Simulation summary

PBE0 run on Sc2Ge2Se3S2 (space group P-3m1) finished: calculated band gap = 1.89 eV
PET-OMAD-S+D3(BJ) (machine-learned potential) run on monoclinic PtS4Sn (space group P2/m), two-dimensional structure, 1 layer finished: formation energy = -0.43 eV/atom
PBE0@PBE run on 2H β-gallium selenide, two-dimensional structure, 3 layers finished: electron affinity = 3.37 eV; vs observed: GaSe (phase not stated): electron affinity 3.35 eV
PBEsol run on In2Al3As4Sb (space group R3m) finished: volume = 26.2 Å³/atom
LDA run on orthorhombic Mo3ReS8 (space group Pmm2), indium replacing molybdenum (InMo) (site 3 of 3), 1 in 6 (remark: doubtful: it includes the strain energy of another functional's geometry) finished: substitution energy = 5.42 eV
PBEsol run on orthorhombic CuS3Ta (space group Pnma) finished: volume = 19.1 Å³/atom; vs observed: volume 19.80 Å³/atom (diffraction)
r²SCAN run on Ti2N2O (space group Cc) finished: shortest distance between two atoms = 1.862 Å
PBE+D3(BJ) run on rhombohedral bismuth selenide (space group R-3m), two-dimensional structure, 1 layer finished: cleavage energy = 0.41 J/m2
PBE run on tetragonal Cl3PY2 (space group P4/mmm) (remark: doubtful) finished: density of states within about 0.4 eV of the Fermi level = 0.224 states/eV per atom
PBEsol run on InAlSb2 (space group P3m1), neutral In vacancy, 36-atom cell finished: mean outward shift of the defect site's first shell of neighbours = -0.470 Å, largest shift of a host atom = 0.528 Å
HSE06@PBE run on Si3Ge2C3 (space group Fmm2), (110) surface, 9.5 Å film finished: calculated band gap = 0.42 eV
LAK run on trigonal CoNi2Si6 (space group P-3m1), copper replacing nickel (CuNi), 25% Cu finished: density of states within about 0.4 eV of the Fermi level = 0.208 states/eV per atom